Simulation summary

r2SCAN meta-GGA predicts that SrVO$_2$(PO$_4$) (C2) has a V/N of 13.3 Å³/atom. In the lab, SrVO2(PO4) (P21/c) shows a volume of 12.65 Å³/atom (diffraction). r2SCAN meta-GGA predicts that cubic caesium lead chloride (Pm$\bar{3}$m) has a ΔE$_f$ of -1.76 eV/atom. r2SCAN meta-GGA gives BaSnH (Cmcm) an electrical resistivity due to phonon scattering at 300 K in the direction of highest conductivity, calculated with r²SCAN of 33.69 micro-ohm cm. r2SCAN+rVV10, for the best-conducting or the mean polarisation predicts that ThZnGa (Immm) has a lowest plasmon resonance energy (max-conductivity or avg. polarization) of 14.02 eV. HSE06, of the electrons alone, at long wavelengths predicts that tetragonal lead tin tetrafluoride has a birefringence of 0.058 and a RI of 1.801. r2SCAN meta-GGA predicts that CeHgN$_2$ (R$\bar{3}$m) has a V/N of 18.3 Å³/atom. r2SCAN meta-GGA gives Ni$_4$Ga$_3$Si (R3) a theoretical band-gap energy of 0.00 eV. r2SCAN meta-GGA gives Mn4BeB4 (Immm) a max. atomic moment of 2.50 μ_B, a spontaneous magnetization of 1.39 T, a magnitude of the spin polarization at the Fermi level of 26 % and a magnetic energy difference ΔE = E$_{other}$ − E$_{FM}$ (lowest-energy other order) of 13 meV per magnetic atom.